r²SCAN gives Fe2CoPd2 (I4/mmm) a largest atomic moment of 3.25 μB, a magnetisation of 1.55 T, a size of the spin polarisation at Fermi level of 56 % and a lead of parallel spins over the best other order of 7 meV per magnetic atom. r²SCAN gives L21 Co2TiSi a largest atomic moment of 1.17 μB, a magnetisation of 0.50 T, a size of the spin polarisation at Fermi level of 100 % and a lead of parallel spins over the best other order of 145 meV per magnetic atom. In the lab, it shows a saturation moment per atom of 0.49 μB (L2_1 Heusler, 5 K, SQUID magnetometry). r²SCAN predicts that monoclinic MnAuBi3 (P21/m, No. 11) has a largest atomic moment of 3.95 μB, a magnetisation of 0.00 T, a size of the spin polarisation at Fermi level of 0.00 % and a lead of parallel spins over the best other order of -9 meV per magnetic atom. r²SCAN+U gives triclinic Cs4Fe5Ge4Si3O24 (P-1, No. 2) (remark: the magnetic order is undecided) a largest atomic moment of 3.81 μB, a magnetisation of 0.00 T and a lead of parallel spins over the best other order of -33 meV per magnetic atom.